First-principles data

[DFT-r2SCAN] BaNd2ZnS5 in I4/mcm, no. 140: highest principal lattice thermal conductivity (LTC) at room temperature from an r2SCAN phonon BTE calculation = 1.42 W/mK
[r2SCAN+rVV10] BN in Fmm2, no. 42: mean atomic volume = 8.9 Å3/atom; vs experiment: BN (F-43m): volume = 5.91 Å³/atom (diffraction)
[G0W0@r2SCAN] Y4ZnSi3 in Pmm2, no. 25: G0W0 quasiparticle lifetime of electrons 2 eV above the Fermi level = 4.6 fs, electron inelastic mean free path λ at 2 eV in the G0W0 approximation = 2.0 nm, electron inelastic mean free path λ at 5 eV in the G0W0 approximation = 0.5 nm, hot-hole lifetime at 2 eV (G0W0) = 4.7 fs, hole IMFP at 2 eV (G0W0) = 1.3 nm
[DD-r2SCANH with spin-orbit coupling] CdIn2Se2S2 in P-42m: energy by which the lowest direct gap exceeds the band gap with the DD-r2SCANH functional = 0.00 eV
[r2SCAN+U+rVV10] Mg2VWO6 in P1, no. 1: bulk elastic modulus = 193 GPa
[DFT-r2SCAN] CaNb2O6 in P21/c, no. 14, (21-1) facet: surface energy σ = 0.96 J/m^2
[DFT-r2SCAN] LuTiO3F in C2/m, no spin: ΔE_f = -3.71 eV per atom
[r2SCAN+rVV10] Fe5B2 in C2/c, no. 15: bulk elastic modulus = 203 GPa